Simulation summary

Q: What does DFT (r2SCAN) give for TaMoPd10 (C2/m) (remark: without LO-TO splitting)?
A: The top zone-centre optical mode is 230 cm-1.

Q: What does HSE12s give for PbFe₂Ba₃O₉ (P-3m1) (remark: not the ground state)?
A: The calculated band-gap energy is 0.0 eV.

Task: estimate the SevenNet-0 (machine-learned potential) result for Sn₆S₅Te (C2/m).
Answer: softest optical mode frequency at q = 0 (negative if unstable) -78.07 cm-1

Task: estimate the r2SCAN+rVV10 result for GaZn₃O₄ (I-42m) (remark: doubtful: it includes the strain energy of another functional's geometry).
Answer: enthalpy of formation -1.6 eV atom⁻¹

Q: What does SOGGA give for copper(I) tetrabromoaluminate (I-4)?
A: The softest optical mode frequency at q = 0 (negative if unstable) is 43.32 cm-1.

Task: estimate the r2SCAN+D4 result for CuBSSe (I2₁2₁2₁).
Answer: hole effective mass (harmonic mean over directions) 0.640 m₀

Task: estimate the MACE-MPA-0 (machine-learned potential) result for tungsten disilicide (Fddd) (remark: without LO-TO splitting).
Answer: top zone-centre optical mode 394 cm-1
Measurements on WSi2 (I4/mmm) find a highest zone-centre phonon of 450 cm⁻¹ (film, Raman scattering).

Task: estimate the r2SCANh result for Al4N2PAs (I-4).
Answer: V/N 15 Å³/atom